{"compound": "LaScO3", "space_group": "P6_3/mmc, No. 194", "method": "PBEsol", "static relative permittivity": 19.8, "experimental value": "LaScO3 (Pnma): static permittivity 30 (298 K)"}
{"compound": "Al2NP", "space_group": "R3m, No. 160", "method": "N12", "remark": "without LO-TO splitting", "highest Γ-point phonon frequency [cm-1]": 658}
{"compound": "Mg6NPAs2", "space_group": "Fm-3m, No. 225", "method": "HSE06", "calculated smallest valence-to-conduction band gap at the same k-point [eV]": 1.511, "hole effective mass (harmonic mean over directions) [mₑ]": 0.208}
{"compound": "Al6GaSb3As4", "space_group": "R3m, No. 160", "method": "r2SCAN+SOC", "formation energy from the elements [eV per atom]": -0.41}
{"compound": "Na2TiF6", "space_group": "P-62m", "system": "on the lattice of Na2ZrF6", "method": "BLYP", "calculated band gap [eV]": 3.45}
{"compound": "Y2PbSnO6", "space_group": "R-3", "method": "PBEsol", "Voigt–Reuss–Hill shear modulus [GPa]": 50.47, "E_Hill [GPa]": 131.8, "elastic stiffness constant C11 [GPa]": 220.5, "elastic stiffness constant C12 [GPa]": 108.8, "elastic stiffness constant C13 [GPa]": 57.79}
{"compound": "KLiPdCl6", "space_group": "P312, No. 149", "system": "-1.6% biaxial strain in the (11-20) plane", "method": "r2SCAN", "unit cell dimension a [Å]": 6.275, "lattice constant c [Å]": 6.833, "mass density [g/cm^3]": 2.564, "mean NN distance [Å]": 2.435, "d_min(Cl–first shell) [Å]": 2.329, "d_max from Cl to its first coordination shell [Å]": 2.546}
{"compound": "InGa3As2Sb2", "space_group": "R3m, No. 160", "method": "r2SCAN", "unit cell dimension a [Å]": 4.248, "lattice constant c [Å]": 41.89, "mass density [g/cm^3]": 5.459, "mean NN distance [Å]": 2.551, "d_min(As–first shell) [Å]": 2.453, "d_max from As to its first coordination shell [Å]": 2.557}
{"compound": "GaAl2N3", "space_group": "Immm", "system": "+1.5% biaxial strain in the (010) plane, other dimensions held", "method": "HSE06", "calculated band gap [eV]": 3.90, "experimental value": "GaAl2N3 (alloy, P63mc): band gap 4.87 eV (film, optical transmittance and reflectance)"}
{"compound": "Cu2CdSiSTe2Se", "space_group": "Cm, No. 8", "method": "HSE06", "calculated band gap [eV]": 1.26}
{"compound": "WNbMoAl", "space_group": "P4mm, No. 99", "method": "HSE06", "remark": "doubtful", "average electron speed at the Fermi level [10⁵ m/s]": 3.765}
{"compound": "CdSc2SiN4", "space_group": "I-42m, No. 121", "system": "at 10 GPa", "method": "HSE06", "calculated band gap [eV]": 3.22}
{"compound": "Sn2CSi", "space_group": "P-6m2, No. 187", "method": "r2SCAN", "mass density [g/cm^3]": 5.345, "mean NN distance [Å]": 2.266, "unit cell dimension a [Å]": 3.903, "lattice constant c [Å]": 13.07, "mean distance between the carbon site and the 4 closest atoms [Å]": 2.309}
{"compound": "ZrTiZn", "space_group": "P4/nmm, No. 129", "system": "on the lattice of ZrTiCu", "method": "r2SCAN+SOC", "D(E) averaged from about 0.2 eV below to about 0.2 eV above E_F [states/eV per atom]": 0.998}
{"compound": "YNiBi", "space_group": "P6_3/mmc, No. 194", "method": "mBEEF", "formation energy from the elements [eV per atom]": -0.66}
{"compound": "Ti5Ir", "space_group": "P4/mmm", "method": "vdW-DF3-opt2", "cell volume per atom [Å³ per atom]": 16.1}
{"compound": "YPdIn", "space_group": "P-62m, No. 189", "method": "HSE06", "calculated band gap [eV]": 0.00}
{"compound": "AlIr2Sn2", "space_group": "P-3m1, No. 164", "method": "MACE-MPA-0 (machine-learned potential)", "compression modulus [GPa]": 156}
{"compound": "ScInS2", "space_group": "R-3m, No. 166", "method": "PET-OMAD-S (machine-learned potential)", "Voigt–Reuss–Hill shear modulus [GPa]": 29.19, "E_Hill [GPa]": 73.81, "energy relative to the R3m phase [meV/atom]": -6.43, "Poisson's ratio (Voigt–Reuss–Hill average)": 0.264, "longitudinal wave speed c_L in a polycrystal [km s⁻¹]": 4.598, "S-wave velocity of the polycrystalline material [km s⁻¹]": 2.603}
{"compound": "Cs2LiInCl6", "space_group": "P-3m1, No. 164", "method": "r2SCAN-L", "cell volume per atom [Å³ per atom]": 28.2, "experimental value": "Cs2LiInCl6 (R-3m): volume 28.02 Å³/atom (diffraction)"}
{"compound": "PdGaSn", "space_group": "F-43m, No. 216", "system": "on the lattice of PdAlSn", "method": "HSE06", "D(E) averaged from about 0.2 eV below to about 0.2 eV above E_F [states/eV per atom]": 0.268, "average electron speed at the Fermi level [10⁵ m/s]": 12.44}
{"compound": "LaHg3Al", "space_group": "I4mm", "system": "-0.5% biaxial strain in the (001) plane", "method": "HSE06", "frequency of the lowest Γ-point optical mode (negative values denote imaginary frequencies) [cm-1]": 39.85}
{"compound": "Rb2MoO2S2", "space_group": "C2/c, No. 15", "method": "HSE06", "mass density [g/cm^3]": 3.186, "mean NN distance [Å]": 2.220, "unit cell dimension a [Å]": 11.91, "length of lattice vector b [Å]": 7.352, "lattice constant c [Å]": 10.35, "β (conventional cell) [degrees]": 123.4}
{"compound": "In2Ti2O7", "space_group": "C2/m, No. 12", "method": "r2SCAN", "cell volume per atom [Å³ per atom]": 13.7}